* Ge2 O6 Ti1 (C222, #21): GGA-PBE volume 18.1 Å³/atom
* Ru (Fm-3m, #225): SCAN volume 13.5 Å³/atom [observed: Ru (P63/mmc): volume = 13.55 Å³/atom (diffraction)]